DFT results

With OFR2, we obtain for L10 NiPt (#123) a largest atomic moment of 0.77 μB, a magnetisation of 0.48 T, a size of the spin polarisation at Fermi level of 57 % and a lead of parallel spins over the best other order of 31 meV per magnetic atom. As measured, Ni0.5Pt0.5 (alloy, Fm-3m) has an ordered moment of 0.28 μB (for Ni, magnetic diffuse neutron scattering). As measured, NiPt (disordered, Fm-3m) has a saturation moment per atom of 0.25 μB (disordered, vibrating sample magnetometer).